Simulation summary

We ran HSE on InScCu2O2Te2 (P4mm) (at 15 GPa) and found that its frequency of the lowest Γ-point optical mode (negative values denote imaginary frequencies) is 80.69 1/cm.

We ran PET-OMat-S (machine-learned potential) on Sn3As4 (tin arsenide) (I-43d) and found that its atomic volume is 28.1 A^3/atom.

We ran HSE03 on MgTaCu2 (P4/mmm) and found that its density of electronic states g(E) within roughly 0.2 eV on either side of the Fermi level is 0.500 states/eV per atom and its average v_F is 6.349 10⁵ m/s.

We ran PET-OMAD-S (machine-learned potential) on SrPd2As2 (I4/mmm) and found that its c44 is 37.59 GPa, its VRH Poisson's ratio is 0.330, its longitudinal wave speed c_L in a polycrystal is 4.090 km s⁻¹, its v_t (polycrystal) is 2.060 km s⁻¹ and its Θ_D (elastic) is 255.6 K. When it is measured, the Debye temperature is 298 K (ThCr2Si2-type, collapsed tetragonal, single crystal, calorimetric, low-temperature heat capacity).